{"compound": "cubic strontium tin oxide", "method": "r²SCAN", "lattice parameter a [Å]": 4.067, "theoretical density [g/cc]": 6.279, "mean distance to the closest neighbouring atom [Å]": 2.202, "measured": "SrSnO3 (orthorhombic, Pnma): density 6.56 g/cm³ (powder, X-ray density)"}
{"compound": "ordered Cd0.5Zn0.5Te", "space_group": "P3m1, trigonal", "system": "+1.5% (0001) biaxial strain", "method": "PBE", "lattice parameter a [Å]": 4.576, "length of lattice vector c [Å]": 7.393, "theoretical density [g/cc]": 5.362, "mean distance to the closest neighbouring atom [Å]": 2.742, "d_min(Te–first shell) [Å]": 2.684, "maximum distance from Te to its first-shell neighbors [Å]": 2.862}
{"compound": "ordered SnHf0.5Ti0.5O3", "space_group": "Amm2, orthorhombic", "method": "PBEsol", "lattice parameter a [Å]": 7.823, "unit cell dimension b [Å]": 5.735, "length of lattice vector c [Å]": 5.927, "theoretical density [g/cc]": 6.991, "mean distance to the closest neighbouring atom [Å]": 1.969}
{"compound": "ordered Sn0.5Ge0.5", "space_group": "I-4m2, tetragonal", "system": "-0.5% (110) biaxial strain", "method": "PBE", "lattice parameter a [Å]": 5.549, "length of lattice vector c [Å]": 3.066, "theoretical density [g/cc]": 6.733, "mean distance to the closest neighbouring atom [Å]": 2.878, "d_min(Ge–first shell) [Å]": 2.878, "maximum distance from Ge to its first-shell neighbors [Å]": 3.066}
{"compound": "HfTi2N3", "space_group": "P-3m1", "system": "-0.5% uniaxial strain along [0001]", "method": "PBEsol", "lattice parameter a [Å]": 3.063, "length of lattice vector c [Å]": 7.386, "theoretical density [g/cc]": 8.750, "mean distance to the closest neighbouring atom [Å]": 2.142, "d_min(N–first shell) [Å]": 2.116, "maximum distance from N to its first-shell neighbors [Å]": 2.197}
{"compound": "ordered Cd0.6Zn0.4S0.8Se0.2", "space_group": "R3m, rhombohedral", "method": "PBE", "lattice parameter a [Å]": 4.080, "length of lattice vector c [Å]": 50.68, "theoretical density [g/cc]": 4.604, "mean distance to the closest neighbouring atom [Å]": 2.480}
{"compound": "ZrTi2N3", "space_group": "P-3m1", "method": "PBE", "lattice parameter a [Å]": 3.091, "length of lattice vector c [Å]": 7.567, "theoretical density [g/cc]": 6.072, "mean distance to the closest neighbouring atom [Å]": 2.168, "d_min(N–first shell) [Å]": 2.150, "maximum distance from N to its first-shell neighbors [Å]": 2.259}
{"compound": "LaNi3In6", "space_group": "Pmmn, orthorhombic", "method": "PBE", "lattice parameter a [Å]": 4.412, "unit cell dimension b [Å]": 7.654, "length of lattice vector c [Å]": 12.20, "measured": "a = 4.388, b = 7.574, c = 12.11 Å (on the paper's own axes)"}